compound  space group  case  method  remark  result  lab value
HfSb₂(010) slab  Pnnm  thickness t = 11.2 Å  rev-vdW-DF2  -  work function φ 4.9 eV  -
PdZn2F6  P-31m  neutral Pd interstitial, 27-atom cell, from the pure elements  r2SCAN+SOC  doubtful: it includes the strain energy of another functional's geometry  defect formation energy 1.3 eV  -
Hf₆C₃N₂O  P1̄  -  SOGGA  -  mean density of states in a window of roughly ±0.4 eV centred on EF 0.229 states/eV per atom  -
Al₂Co₃B₂(100) slab  Cmmm  thickness t = 7.3 Å  vdW-DF-C09  -  magnetic moment 0.1 μB/atom  -
SnMg₂SiN₄  P222₁  neutral missing Sn atom, supercell of 32 atoms  DFT-PBEsol  -  maximum site-projected spin moment 0.688 Bohr magnetons  -
Zn₂PN₃  Cmc2₁  Co-for-P substitution, 1 of 6 replaced  r2SCAN+rVV10  doubtful  calculated largest gap near EF 1.400 eV  Zn2PN3 (Cmc21): optical gap = 3.7 eV (at an unstated temperature, by diffuse reflectance spectroscopy, on a powder)
AlNiP(110) slab  F4̄3m  thickness t = 3.8 Å  DFT (LDA)  -  mean density of states in a window of roughly ±0.2 eV centred on EF 0.309 states/eV per atom  -
AlTi₈  I4/mmm  -  DFT-PBEsol  -  mean density of states in a window of roughly ±0.4 eV centred on EF 1.328 states/eV per atom  -